DFT results

* Tl2SnCl6 (Fm-3m): PBEsol atomic volume 27 Å3/atom [lab value: volume 27.53 Å³/atom (diffraction)]
* Bi₂FeAlO₆ (R3, no. 146), (0001)-plane biaxial strain: +0.75%: LDA conduction-band effective mass 4.04 m_0